Calculated properties

GGA-PBEsol predicts that Ga2Pd2Ca(103) (I4/mmm, no. 139) has a specific surface energy of 1.1 J m⁻².
HSE predicts that Ac6RbP5Te2 (R-3m, no. 166) has a heat of formation of -1.7 eV/atom.
r2SCAN+rVV10 predicts that YTeBr (Pnma) has a heat of formation of -1.8 eV/atom.
r²SCAN predicts that ordered Ga0.5Al1.5O3(100) (P2_1/c, no. 14) has an ionization potential of 7.2 eV.
a learned potential, on slabs that it relaxed and DFT didn't predicts that Hg2Y (P6/mmm, no. 191) (face: (0 0 1)) has a weighted surface energy ⟨γ⟩ from the Wulff construction (slabs optimised with an ML potential, not with DFT) of 1.20 J m⁻², a Wulff area fraction of the main facet family from slabs relaxed with a machine-learning potential but not with DFT of 53 %, an equilibrium crystal shape (ECS) flatness (slabs relaxed by ML potential, not DFT) of 1.27, an elongation of the equilibrium crystal shape from slabs relaxed with a machine-learned potential rather than DFT of 1, a Wulff particle sphericity Ψ (surface slabs relaxed by a machine-learning force field, not DFT) of 0.96 and an area fraction of {001} facets in the Wulff shape (MLIP-relaxed slabs, no DFT relaxation) of 0.00 %.
r²SCAN predicts that the (211) surface of CaY4Cu4Zn (P4/m) has a work function Φ of 3.2 eV.
GGA-PBEsol predicts that NiAs-type BaO has a net magnetization of 0.0 μB/atom.
r²SCAN predicts that PtNiCs4As4 (C2/m, no. 12) has a net magnetization of 0.0 μB/atom.
r²SCAN gives W4C3O2(11-20) (R-3m, no. 166) a work function Φ of 4.7 eV.
HSEsol predicts that InMgLiTe3 (P1, no. 1) has a heat of formation of -0.8 eV/atom.
r²SCAN gives Na2PoO4 (Pbcn, no. 60) a ρ of 5.37 g/cm³, an energy relative to the most stable decomposition products of 44 meV atom⁻¹ and a cohesive energy (E_coh) of 3.50 eV/atom.
HSE gives MgSi2O5 (P2/c, no. 13) a computed bandgap of 6.9 eV.
HSE predicts that Rb13Ag2P5 (P63/mmc) has a computed bandgap of 0.7 eV.
r2SCAN+rVV10 gives Al2Zn12AgCs (P-62m, no. 189) a computed bandgap of 0.0 eV.
HSE06+MBD-FI (on r2SCAN+rVV10's structures) gives Cr3Al4Cd2Te12 (C2/m, no. 12) (scheme: MBD-FI, parts: layers) a HSE06+MBD-FI exfoliation energy of 11.7 meV/Å².
HSE predicts that Sn7Cd8Cu16GdTe23S8I (P1, no. 1) has a computed bandgap of 0.7 eV.
r2SCAN+rVV10 predicts that LiTlMg2Zn4S8 (Pmn21) has a ρ of 3.84 g/cm³, an energy relative to the most stable decomposition products of 23 meV atom⁻¹ and a cohesive energy (E_coh) of 3.51 eV/atom.
r²SCAN gives Sr2NF (Pnma, no. 62) a V/N of 19 A^3/atom.
HSE06 with spin-orbit coupling where it matters, at 300 K predicts that SrSi4O9 (Ima2, no. 46) has an electron density-of-states effective mass (HSE06) of 0.51 m_e.
r2SCAN+D4 predicts that Zr6As5N2H2 (R-3m, no. 166) has a compression modulus of 83 GPa.
r²SCAN predicts that AlBeZnLiS4 (Pc, no. 7) has an effective hole mass m_h* along the direction of largest mass of 1.99 m_e and a splitting between the top two valence bands at the VBM of 0.03 eV.
r2SCAN+rVV10 predicts that ordered Rb0.5Li0.5Sn (P-1, no. 2) has a heat of formation of -0.3 eV/atom.
r²SCAN predicts that TiMn3N4 (I-42m, no. 121) has a ρ of 4.89 g/cm³, an energy relative to the most stable decomposition products of 112 meV atom⁻¹, a cohesive energy (E_coh) of 5.01 eV/atom and a total density of states (TDOS) at E_F of 0.30 per eV per atom.
r²SCAN predicts that CdSnO4H2 (Cm, no. 8) has a heat of formation of -1.4 eV/atom.
r²SCAN predicts that orthorhombic W3Y2O12 has a V/N of 21 A^3/atom.
r2SCAN+rVV10 with independent particles and HSE06's gap, at long wavelengths gives DyLaO2Cl2 (P4/nmm, no. 129) (gap: HSE06, wavelength: 420, thickness: 500) a static refractive index in the independent-particle approximation of 1.98 and an independent-particle birefringence Δn in the long-wavelength limit of 0.028.
r²SCAN predicts that YCo4Ga (Cccm) has a maximum local magnetic moment of 1.91 μ_B, a μ_0M_s of 0.86 T, a magnitude of the spin polarisation P at the Fermi energy of 42 % and an energy by which FM order is favored over the best competing order of 80.8 meV per magnetic atom. In the lab, YCo4Ga (alloy, P6/mmm) shows an ordered moment of 0.9 μB (for Co, 293 K, neutron powder diffraction) and a saturation moment per atom of 0.7167 μB (4 K, magnetisation to 9 T).
r²SCAN predicts that Sc5SiN5 (P4/mmm, no. 123) has a V/N of 12 A^3/atom.
r²SCAN gives Zr15N16 (Pmma) a V/N of 12 A^3/atom.
r²SCAN gives Ga11CuTi4 (I4/mmm, no. 139) a net magnetization of 0.0 μB/atom.
r2SCAN+rVV10 gives defect chalcopyrite Al2HgTe4 a modulus of elasticity in shear of 18 GPa and a modulus of elasticity in tension of 47 GPa.
r²SCAN gives Ru2Tm2Pr3(111) (C2/c, no. 15) a specific surface energy of 0.9 J m⁻².